First-principles data

Task: estimate the PET-OMAD-S (machine-learned potential) result for PtSTe (space group F4̄3m, no. 216).
Answer: vL (polycrystal) 3.287 km s⁻¹, transverse wave speed cT in a polycrystalline solid 1.665 km s⁻¹ and Debye temperature (elastic) 191.2 K

Q: What does r2SCAN meta-GGA give for Mg₂CdS₂Te (space group Cmc2₁, no. 36) (ε_biax = +4.5% in the (001) plane)?
A: The effective mass of electrons is 0.22 m₀.

Task: estimate the PBEsol+DMFT result for TbMnSb2 (space group P4/nmm) (+2.4% biaxial strain in the (001) plane).
Answer: largest long-lived d-shell local moment in the paramagnetic state 3.418 μ_B and highest instantaneous on-site magnetic moment of the d electrons 3.579 μ_B

Task: estimate the LDA (VWN) result for VCu (space group P4/mmm, no. 123) (lattice fixed to that of VPt).
Answer: calculated energy gap 0.0 eV

Q: What does WC give for Pd₂PtSn₄ (space group C2/m, no. 12)?
A: The DOS within ~0.2 eV of EF is 0.381 states/eV per atom.

Task: estimate the r2SCAN meta-GGA result for InGaP₂ (space group P3m1, no. 156) (ε_biax = -3% in the (0001) plane).
Answer: cell volume per atom 22 Å^3/atom

Q: What does PET-OMat-S+D3(BJ) (machine-learned potential) give for Ga₈Te₅Se₃ (space group Pm, no. 6) (Pm-ordered, unlike-pair fraction 47%)?
A: The ΔEf is -0.4 eV/atom.

Q: What does DFT (PBEsol) give for Ag₂ZnCl₄ (space group Aem2, no. 39)?
A: The effective mass of electrons is 0.35 m₀.

Task: estimate the TM result for VRh3 (space group Pm-3m) (+2.4% biaxial strain in the (111) plane).
Answer: cell volume per atom 14 Å^3/atom
Experimentally, unstrained VRh3 (Pm-3m) has a volume of 13.66 Å³/atom (diffraction).

Q: What does DFT (PBEsol) give for K₂ZrF₆ (space group P6̄2m, no. 189)?
A: The elastic tensor component C33 is 131.8 GPa, the elastic tensor component C44 is 18.50 GPa, the ν (Hill average) is 0.298, the vL (polycrystal) is 4.834 km s⁻¹, the transverse wave speed cT in a polycrystalline solid is 2.593 km s⁻¹ and the Debye temperature (elastic) is 360.0 K.

Task: estimate the r2SCAN meta-GGA result for Ba₂BiO₃F (space group P4/nmm, no. 129).
Answer: calculated minimum direct band gap 1.451 eV

Task: estimate the CHGNet 0.3.0 (machine-learned potential) result for UCo₃ (space group R3̄m, no. 166) (ε_biax = +3% in the (0001) plane).
Answer: cell volume per atom 14 Å^3/atom

Q: What does DFT-LDA give for Nb₂MoWS₆Se₂ (space group P1, no. 1) (ε_biax = -3% in the (001) plane) (remark: doubtful: the cells may differ in a second way, such as a distortion that only some of them made, so their differences needn't come from the stated change)?
A: The DOS within ~0.4 eV of EF is 0.503 states/eV per atom.

Q: What does DFT (PBEsol) give for Ce2O2S (space group P-3m1) (+3% biaxial strain in the (0001) plane)?
A: The out-of-plane strain normal to (0001) is -2.297 %.

Q: What does MACE-MPA-0 (machine-learned potential) give for CuO (space group Cmce) (-0.5% uniaxial strain along [100]) (remark: doubtful: it relaxed to a cell whose proportions differ from the given one's by over 8%)?
A: The strain-induced change in total energy is 0.245 meV per atom and the uniaxial normal stress (compression negative) is -1.411 GPa.

Task: estimate the SCAN+rVV10 result for In₂BiAs (space group P4̄m2, no. 115) (lattice fixed to that of In₂BiSb).
Answer: calculated energy gap 0.0 eV

Q: What does r²SCAN+rVV10 give for SnZnSSe (space group P3m1, no. 156) (+3% biaxial strain parallel to (0001), zero out-of-plane strain)?
A: The calculated energy gap is 1.0 eV.

Task: estimate the EV93 result for Cu₂Co₇Ni (space group P3m1, no. 156) (at 20 GPa).
Answer: net magnetization 1.2 μB per atom

Task: estimate the DFT-LDA result for MgIrRuMnC (space group Pmmm, no. 47) (remark: not the ground state).
Answer: net magnetization 0.4 μB per atom

Q: What does HSE06+D3 give for As2S2Se (space group R-3m)?
A: The calculated minimum direct band gap is 1.460 eV and the hole effective mass (harmonic mean over directions) is 0.544 m₀.

Q: What does DFT-LDA give for NpCuSbO (space group P4/nmm, no. 129)?
A: The DOS within ~0.2 eV of EF is 1.448 states/eV per atom, the spin polarisation of the electronic states near the Fermi level is 88.10 % and the maximum spin magnetic moment on a single atom is 2.827 μ_B.

Q: What does DFT (PBEsol) give for Ga₃AlAs₃Sb (space group R3m, no. 160) (ε_biax = +1.2% in the (0001) plane)?
A: The strain-induced change in total energy is 2.882 meV per atom and the ⟨σ∥⟩ (tension positive) is 1.653 GPa.

Q: What does PET-MAD-S 1.6+D3(BJ) (machine-learned potential) give for RbBaTeF (space group P4/nmm, no. 129)?
A: The elastic tensor component C44 is 15.49 GPa, the ν (Hill average) is 0.288, the vL (polycrystal) is 3.104 km s⁻¹, the transverse wave speed cT in a polycrystalline solid is 1.694 km s⁻¹ and the Debye temperature (elastic) is 177.6 K.

Q: What does PET-MAD-S 1.6 (machine-learned potential) give for BaRh₂Ge₂ (space group I4/mmm, no. 139)?
A: The cell volume per atom is 22 Å^3/atom.